{"formula": "gadolinium borate", "sg": "P-1, No. 2", "experimental value": "GdBO3 (monoclinic pseudo-vaterite, C2/c): bulk modulus = 170 GPa (nanostructure, 300 K, synchrotron powder XRD in diamond anvil cell)", "xc": "r2SCAN", "bulk elastic modulus [GPa]": 103}
{"formula": "KWSbO6", "sg": "C2, No. 5", "xc": "r2SCAN", "calculated lowest direct bandgap [eV]": 3.07}
{"formula": "orthorhombic nickel germanide", "case": "spin-unpolarized", "xc": "r2SCAN", "calculated E_gap [eV]": 0.00}
{"formula": "NaBa2N", "sg": "P63/mmc, No. 194", "xc": "r2SCAN", "mass per unit volume [g/cm^3]": 3.53, "ΔE vs. competing phases [meV per atom]": 8, "energy of cohesion [eV per atom]": 2.92, "N(E_F) [per eV per atom]": 0.51}
{"formula": "I-gold monobromide", "xc": "r2SCAN", "high-frequency dielectric constant ε_∞ (r2SCAN)": 5.28}
{"formula": "TeO2", "sg": "Pmc21", "experimental value": "TeO2 (P41212): volume = 14.70 Å³/atom (diffraction)", "xc": "HSE06", "volume per atom [Å³/atom]": 16.2}
{"formula": "Ba5Mn2Sn2Te3", "sg": "I4/mmm", "xc": "r2SCAN", "mass per unit volume [g/cm^3]": 5.13, "ΔE vs. competing phases [meV per atom]": 37, "energy of cohesion [eV per atom]": 3.80, "N(E_F) [per eV per atom]": 0.08}
{"formula": "MgHf3ReRh3", "sg": "R3m, No. 160", "xc": "PBE", "net magnetic moment μ [μ_B/atom]": 0.00}